CsRbHCl (space group R3m), -0.8% biaxial strain in the (0001) plane by HSE06 => lattice parameter a 4.590 Å, unit-cell edge length c 23.05 Å, mass per unit volume 3.018 g/cc, mean nearest-neighbor separation 3.199 Å, shortest center-to-vertex distance in the Rb coordination polyhedron 3.136 Å, maximum first-shell bond length around rubidium 3.295 Å
CdAl2Se4 (space group Cccm) by MACE-MPA-0 (machine-learned potential) => atomic volume 25 Å^3/atom; vs expt.: CdAl2Se4 (I-4): volume 25.20 Å³/atom (diffraction)